Calculated properties

## tetragonal IrNiO6Sr2 in I4/m, tetragonal, P = 12 GPa
DFT-PBE results
total magnetic moment per atom: 0.48 Bohr magnetons per atom

## orthorhombic CsFeSe2 in Immm, orthorhombic, FM
WC results
total magnetic moment per atom: 0.72 Bohr magnetons per atom

## La5V2Ru3 in I213
DFT-PBE results
total magnetic moment per atom: 0.41 Bohr magnetons per atom

## Cu2Sc3GaO8 in R-3m, +3% biaxial strain in the (11-20) plane, other dimensions held
DFT-HSE06 results
total magnetic moment per atom: 0.14 Bohr magnetons per atom

## trigonal C4Si3V in P3m1, trigonal, constrained to the NbSi3C4 lattice
vdW-DF2 results
total magnetic moment per atom: 0.10 Bohr magnetons per atom

## orthorhombic Co2Gd2Ge5Ir in Ima2, orthorhombic
PBE+U results
total magnetic moment per atom: 1.37 Bohr magnetons per atom

## cubic Al2CuO4 in Fd-3m, cubic
DFT-PBEsol results
total magnetic moment per atom: 0.14 Bohr magnetons per atom

## cubic perovskite BaO3Ru in Pm-3m, cubic, P = 8 GPa
HSEsol results
total magnetic moment per atom: 0.40 Bohr magnetons per atom
lab value: BaO3Ru (3C cubic perovskite, Pm-3m) at ambient pressure: saturation moment per atom = 0.16 μB